First-principles data

formula & space group & system & method & remark & result & lab value \\
\hline
CaO$_{6}$Ta$_{2}$ & C2/m & - & r2SCAN+D3(BJ)-ATM & - & volume 13.6 Å³ per atom & CaO6Ta2 (Pnma): volume 12.41 Å³/atom (diffraction) \\
Mn2InGe & P4/mmm & - & PBEsol & - & density 8.721 g/cm³; mean distance to the nearest neighbour 2.567 Å; lattice constant a 2.901 Å; lattice constant c 6.728 Å; mean distance from the Ge site to its 12 nearest neighbours 2.614 Å & - \\
BaO$_{2}$Zn & Cmcm & -1% isotropic strain within the (010) plane & PBEsol & - & static dielectric constant 18.6 & - \\
ordered Si$_{0.25}$Ge$_{0.75}$O$_{2}$ & P$\bar{4}$ & +2.4% isotropic strain within the (001) plane & HSE06 & - & computed band gap 6.13 eV & - \\
TeZr$_{3}$ & P4/mmm & - & PBEsol & - & formation energy 0.20 eV per atom & - \\
AsTeY & P4/nmm & - & PET-OMat-S (machine-learned potential) & - & volume 25.2 Å³ per atom & - \\
CoMo & Pmma & - & r2SCAN+rVV10 & - & density of states within about 0.4 eV of the Fermi level 0.908 states/eV per atom & - \\
ZrOsIrAl & F-43m & - & LDA & doubtful: the gap is so narrow that the bands may be inverted & electron effective mass 0.34 electron masses & - \\